Simulation summary

Experiment gives C2N4O4S3 (C2/c) a volume of 15.61 Å³/atom (293 K, diffraction). We ran rVV10 on C2N4O4S3 [C2/c] and found that its cell volume per atom is 14.8 Å3/atom. When TiVSn2S8 [P-3m1] (-3.6% biaxial strain in the (0001) plane) is calculated with HLE17, the net magnetization is 0.08 μB per atom. When VMn8 [I4/mmm] is calculated with PET-OMat-S (machine-learned potential), the cell volume per atom is 11.3 Å3/atom. We ran PET-OMAD-S (machine-learned potential) on Y2Sc2Ge2N [I4/mmm] and found that its softest optical mode frequency at q = 0 (negative if unstable) is 103.3 cm^-1.